Computed values

Within DFT-r2SCAN, Ni5 Se8 (#216) is found to have an average volume per atom of 18.6 Å3/atom.
Within DFT-r2SCAN, Ba6Ag5Au (Cmmm) is found to have an average volume per atom of 33.5 Å3/atom.
Ag3 Cs1 K2 P2 (#166) was studied in r²SCAN+rVV10, where its average volume per atom equals 26.9 Å3/atom.
Within r²SCAN+rVV10, Br3 In1 Sn1 (#148) is found to have an average volume per atom of 34.3 Å3/atom.
Within DFT-r2SCAN, Ir1 Li4 O6 Ti1 (#5) is found to have an average volume per atom of 8.8 Å3/atom.
Cs3 Nb5 O14 (#157) was studied in DFT-r2SCAN, where its average volume per atom equals 19.3 Å3/atom.
Co1 Cu2 F9 Rb3 (#5) was studied in r²SCAN+U, where its average volume per atom equals 14.0 Å3/atom.
Within DFT-r2SCAN, B1 C2 Sc2 (#139) is found to have an average volume per atom of 11.8 Å3/atom.
Within r²SCAN+rVV10, B1 Br2 Zr2 (#166) is found to have an average volume per atom of 21.0 Å3/atom.
Within DFT-r2SCAN, K1 O6 Pt1 Te1 (#149) is found to have an average volume per atom of 15.7 Å3/atom.
Fe3 Zn22 (#12) was studied in DFT-r2SCAN, where its average volume per atom equals 14.0 Å3/atom.
Ca6MgZn5 (Cmmm) was studied in DFT-r2SCAN, where its average volume per atom equals 25.4 Å3/atom.
Within DFT-r2SCAN, Cu4 Pd2 Sr3 (#12) is found to have an average volume per atom of 22.4 Å3/atom.
Fe2 Mg1 Pd9 (#123) was studied in DFT-r2SCAN, where its average volume per atom equals 14.6 Å3/atom.
Within DFT-r2SCAN, Fe5 Ir3 (#65) is found to have an average volume per atom of 13.2 Å3/atom.
Co(H$_{2}$SeO$_{3}$)$_{2}$Cl$_{2}$·2H$_{2}$O (#14) was studied in r²SCAN+U+rVV10, where its average volume per atom equals 11.0 Å3/atom.
I7 Na3 Th1 (#8) was studied in r²SCAN+rVV10, where its average volume per atom equals 42.4 Å3/atom.
Within DFT-r2SCAN, Nb1 O6 Pa1 Sr1 (#163) is found to have an average volume per atom of 15.7 Å3/atom.
Within r²SCAN+rVV10, Ag2 F6 Hg1 (#2) is found to have an average volume per atom of 14.3 Å3/atom.
Hf2Pd3Cu3 (R32) was studied in DFT-r2SCAN, where its average volume per atom equals 15.1 Å3/atom.
Within DFT-r2SCAN, As2 Ca3 Rh1 (#62) is found to have an average volume per atom of 23.8 Å3/atom.
Within DFT-r2SCAN, Rh3 Zr7 (#186) is found to have an average volume per atom of 20.9 Å3/atom.
copper(I) tetrathiomolybdate (#111) was studied in r²SCAN+rVV10, where its average volume per atom equals 21.2 Å3/atom.
B4 Nb1 Ti1 (#191) was studied in DFT-r2SCAN, where its average volume per atom equals 8.9 Å3/atom.
Ga6 In1 Y12 (#204) was studied in DFT-r2SCAN, where its average volume per atom equals 27.2 Å3/atom.
Within DFT-r2SCAN, As1 Ni1 Zr1 (#62) is found to have an average volume per atom of 15.3 Å3/atom.
Within DFT-r2SCAN, Nb2 O9 Sr4 (#15) is found to have an average volume per atom of 14.3 Å3/atom.
Ni5Ir4Si4 (I4/m) was studied in DFT-r2SCAN, where its average volume per atom equals 12.0 Å3/atom.
Within DFT-r2SCAN, Ba2ScSbO6 (Fm-3m) is found to have an average volume per atom of 13.9 Å3/atom.
Ge2 Mg7 Pt1 (#156) was studied in DFT-r2SCAN, where its average volume per atom equals 20.3 Å3/atom.
Within DFT-r2SCAN, Mg1 Pd1 Si2 (#11) is found to have an average volume per atom of 16.4 Å3/atom.
C$_{4}$H$_{8}$N$_{2}$OS (#14) was studied in r²SCAN+rVV10, where its average volume per atom equals 9.5 Å3/atom. As measured, it has a volume of 10.29 Å³/atom (298 K, diffraction).